| formula | symmetry | case | functional | volume [Å³/atom] | lab value |
|---|---|---|---|---|---|
| Ir₄Ga₃Ge | P4/mmm | - | r2SCAN meta-GGA | 14.0 | - |
| ZrIrZnIn | F-43m | +2% uniaxial strain along [110] | MS-B86bl | 17.3 | - |
| ordered SnS₀.₆Te₀.₄ | C2/m | - | DFT (PBEsol) | 26.4 | - |
| LuY₂N₃ | Imm2 | - | HSE06 hybrid DFT | 17.7 | - |
| Zr₄Cu₃In | P4/mmm | - | BEEF-vdW | 18.8 | - |
| Mo4GeSi7 | Pmm2 | - | r2SCAN meta-GGA | 13.6 | - |
| Hf2ZrTi3N6 | C2/m | - | r2SCAN+SOC | 10.7 | - |
| KHF₂ (potassium hydrogen difluoride) | R-3m | - | r2SCAN+D4+SOC | 16.9 | KHF2 (I4/mcm): volume = 13.68 Å³/atom (diffraction) |